Simulation summary

compound & space group & case & method & remark & result & measured \\
\hline
CrPb$_{2}$ & I4/mmm, #139 & - & DFT-PBEsol & not the ground state & net moment 1.2 μB/atom & - \\
SrPbP & P4/nmm, #129 & at 3 GPa & r2SCAN+SOC & - & density of states within about 0.2 eV of the Fermi level 0.269 states/eV per atom & - \\
Lu$_{2}$Ti$_{2}$O$_{7}$ & C2/m, #12 & +3% uniaxial strain along [001], other dimensions held & DFT-HSE06 & - & mean distance to the nearest neighbour 1.902 Å; shortest distance from Lu to its first shell of neighbours 2.186 Å; longest distance from Lu to its first shell of neighbours 2.283 Å & - \\
BeZn5S4Se2 & P3m1 & - & MACE-MPA-0+D3(BJ) (machine-learned potential) & - & energy of formation -0.8 eV/atom & - \\
Li$_{3}$NbO$_{4}$ & I4/mmm, #139 & -1.5% biaxial strain in the (110) plane & TM & - & volume 9 Å³/atom & unstrained Li3NbO4 (C2/m): volume 9.39 Å³/atom (20 K, diffraction) \\
MgAg$_{2}$SnS$_{4}$ & P-42m, #111 & - & DFT-PBEsol & - & energy of formation -0.5 eV/atom & - \\
GaAlSSe2 & Cc & -1.5% biaxial strain in the (001) plane & PBE0-1/3 & - & calculated smallest direct gap 4.617 eV; energy relative to the unstrained cell 2.861 meV/atom; mean in-plane stress, positive in tension -1.320 GPa & - \\
Mg$_{2}$CdTeSe$_{2}$ & P2$_{1}$, #4 & - & WC & - & hole mass (harmonic mean over directions) 0.440 m_e; energy of mixing from Mg2CdTe3 and Mg2CdSe3 in the Cmc21 structure 9.780 meV/atom & - \\
ZrMo$_{2}$AlN$_{4}$ & P3m1, #156 & - & HISS+SOC & - & density of states within about 0.2 eV of the Fermi level 0.253 states/eV per atom & - \\
TlClBr2 & P1 & - & DD-RSH-CAM+SOC & - & calculated band gap 3.4 eV & - \\
SrZn2N2 & P-3m1 & - & HSE06@PBE & - & calculated smallest direct gap 1.786 eV & band gap 1.6 eV (powder) \\
NaMgSbO4 & I-4 & at 20 GPa & DFT-HSE06 & - & lattice constant a 5.251 Å; lattice constant c 5.770 Å; density 4.864 g/cm³; mean distance to the nearest neighbour 1.906 Å; mean distance from the Sb site to its 4 nearest neighbours 1.860 Å & - \\
Ag$_{2}$AsS$_{3}$ & Imm2, #44 & - & DFT-PBEsol & - & bulk modulus 57 GPa & - \\
Pd$_{6}$CuAg$_{2}$Zn$_{3}$ & P-1, #2 & - & DFT-r2SCAN & - & density of states within about 0.4 eV of the Fermi level 0.406 states/eV per atom; highest zone-centre vibration of the computed cell 230.2 cm⁻¹; energy of mixing from Pd2CuZn and Pd2AgZn in the C2/m structure 6.883 meV/atom & - \\
CaYGaSi & Amm2 & - & HSE03 & - & density of states within about 0.2 eV of the Fermi level 0.501 states/eV per atom & - \\
RbLiHgTe2 & I-4m2 & - & SCAN & - & volume 32 Å³/atom & - \\